IrTi4Al5 (space group P4/mmm, tetragonal)
functional: HSEsol
volume: 15 Å³/atom

KBiHf2O6 (space group R3)
functional: PBEsol
volume: 14 Å³/atom

HfPt2Se4Te2 (space group Cm, monoclinic)
functional: r2SCAN+D3(BJ)
volume: 24 Å³/atom

GaInPAs (space group P2221, orthorhombic)
functional: HSE06
volume: 24 Å³/atom

RbKLiP (space group P21/m)
functional: r²SCAN
volume: 30 Å³/atom

LuCoF5 (space group C2/c, monoclinic)
functional: PBEsol
volume: 14 Å³/atom

ZrNb5Ir2 (space group P-4m2)
functional: PBEsol
volume: 17 Å³/atom

Sn3Ge12Si (space group R3m, rhombohedral), -1.6% biaxial strain parallel to (0001)
functional: r²SCAN
volume: 24 Å³/atom

RhAgP2O8 (space group C2/m), +3% biaxial strain in the (001) plane
functional: PBEsol
remark: doubtful
volume: 12 Å³/atom

Mg4ZnSeTe4 (space group I-4m2)
functional: r²SCAN
volume: 31 Å³/atom

C14H8Fe2N6O4S4 (space group P-1, triclinic)
functional: HSE06+D3
volume: 13 Å³/atom
experimental value: volume 12.81 Å³/atom (273 K, diffraction)

Mn2CoNi4 (space group Imm2, orthorhombic)
functional: MACE-MPA-0 (machine-learned potential)
volume: 11 Å³/atom

Fe3Ni5 (space group P4/mmm, tetragonal), under 9 GPa
functional: SevenNet-l3i5 (machine-learned potential)
volume: 11 Å³/atom

In2B2As3Sb (space group Fmm2), at 2 GPa
functional: r²SCAN
volume: 21 Å³/atom

Ba2Fe2O5 (space group P4/mmm, tetragonal), spin-parallel state
functional: PBEsol+U
remark: doubtful
volume: 14 Å³/atom

BiNbO4 (space group Cmc21, orthorhombic), +1.5% biaxial strain parallel to (001)
functional: MACE-MPA-0 (machine-learned potential)
volume: 15 Å³/atom
experimental value: unstrained BiNbO4 (P-1): volume 13.55 Å³/atom (diffraction)

Ti3Ta3Si4 (space group Amm2, orthorhombic)
functional: PBEsol
volume: 15 Å³/atom

Na2InFeO4 (space group P2/m, monoclinic)
functional: PBEsol
volume: 12 Å³/atom

SnBr2 (space group Pnma, orthorhombic), ε_[001] = -3%, uniaxial
functional: r2SCAN+rVV10
volume: 31 Å³/atom

AgAlO2 (space group I-42d, tetragonal)
functional: r2SCAN+rVV10
volume: 13 Å³/atom
experimental value: AgAlO2 (P63/mmc): volume 11.09 Å³/atom (diffraction)

PdNi2AuIn2 (space group Cmmm, orthorhombic)
functional: r²SCAN
volume: 18 Å³/atom

AlAg3Cu4 (space group Pmm2)
functional: PBEsol
volume: 14 Å³/atom

SrCa3Au4 (space group P3m1)
functional: r²SCAN
volume: 31 Å³/atom

B2 NiMn (space group Pm-3m, cubic), +0.5% biaxial strain parallel to (001)
functional: MACE-MPA-0 (machine-learned potential)
volume: 13 Å³/atom
experimental value: unstrained NiMn (Pm-3m): volume 13.23 Å³/atom (diffraction)